DFT results

| Compound | Space group | Case | measured | Theory | Remark | Result |
|---|---|---|---|---|---|---|
| NaNiO2 | Cmcm, orthorhombic | spin polarization neglected | - | DFT-PBEsol | doubtful | lattice constant b 5.408 Å |
| AgCuO | Cmme, orthorhombic | ε_[001] = -1%, uniaxial | - | DFT-PBEsol | doubtful | lattice constant b 7.598 Å; lattice constant c 3.879 Å |
| ordered W0.5Mo0.5S3 | Amm2, orthorhombic | - | - | DFT-PBEsol | doubtful | lattice constant b 10.97 Å |
| lithium formate monohydrate (LiCH3O3) | - | at a pressure of 1 GPa | LiCH3O3 (Pna21): a = 9.974, b = 6.41, c = 4.833 Å (single crystal, 110 K, high-resolution single-crystal X-ray diffraction, on the paper's own axes) | r²SCAN+D3(BJ) | doubtful | lattice constant b 6.050 Å |
| CdB4Ge | Pmmm, orthorhombic | - | - | DFT-PBE | doubtful | lattice constant b 3.910 Å |
| InAgO | Cmme | at 9 GPa | - | DFT-PBEsol | - | lattice constant b 8.589 Å; lattice constant c 3.154 Å; density 8.367 g/cm³ |
| Au2CuIn | Pmmm, orthorhombic | - | - | DFT-PBEsol | doubtful: the k-mesh, or the interpolation on it, may be too coarse | lattice constant b 4.062 Å; lattice constant c 4.116 Å |
| SrCl2 | Pnnm, orthorhombic | - | - | DFT-r2SCAN | doubtful: two programs disagree under PBEsol | lattice constant b 6.683 Å |
| CuInF4 | C2/m, monoclinic | under biaxial strain of -0.8% in the (001) plane | - | DFT-PBEsol | doubtful | lattice constant b 7.266 Å |
| CuPF4 | Cmmm, orthorhombic | at a pressure of 8 GPa | - | DFT-PBEsol | - | lattice constant b 6.357 Å; lattice constant c 3.368 Å; density 4.081 g/cm³; mean distance to the nearest neighbour 1.912 Å; mean distance from the P site to its 6 nearest neighbours 2.012 Å |
| VTe2 | - | sheet | - | DFT-PBEsol | doubtful | lattice constant b 6.099 Å |
| alpha-BiB3O6 | C2, monoclinic | under biaxial strain of +0.75% in the (100) plane | BiB3O6 (monoclinic, C2): a = 7.116, b = 4.993, c = 6.508 Å (crystal structure from earlier work, on the paper's own axes) | DFT-PBE | doubtful | lattice constant b 5.618 Å |
| LiCuB2C2 | Imm2, orthorhombic | ε_[001] = +1.6%, uniaxial | - | DFT-PBEsol | doubtful | lattice constant b 14.71 Å |
| ordered MnS0.5Te0.5 | Pm, monoclinic | ε_[100] = -0.75%, uniaxial | - | DFT-PBEsol | - | lattice constant b 4.052 Å; lattice constant c 6.822 Å; density 5.157 g/cm³; mean distance to the nearest neighbour 2.368 Å; shortest distance from Mn to its first shell of neighbours 2.268 Å; longest distance from Mn to its first shell of neighbours 2.310 Å |
| KCrAs2O7 | C2, monoclinic | under biaxial strain of -4.5% in the (001) plane | - | DFT-PBEsol | - | lattice constant b 8.003 Å |
| NaAuCl2 | Amm2, orthorhombic | at a pressure of 3 GPa | - | DFT-PBEsol | - | lattice constant b 3.510 Å; lattice constant c 11.09 Å; density 6.237 g/cm³; mean distance to the nearest neighbour 2.636 Å; shortest distance from Na to its first shell of neighbours 2.666 Å; change in volume -9.763 % |
| Se5S | P1, triclinic | ε_[001] = -1%, uniaxial | - | r²SCAN+D3(BJ) | - | lattice constant b 6.515 Å; lattice constant c 6.495 Å; density 4.430 g/cm³; mean distance to the nearest neighbour 2.302 Å; shortest distance from S to its first shell of neighbours 2.228 Å; longest distance from S to its first shell of neighbours 2.233 Å |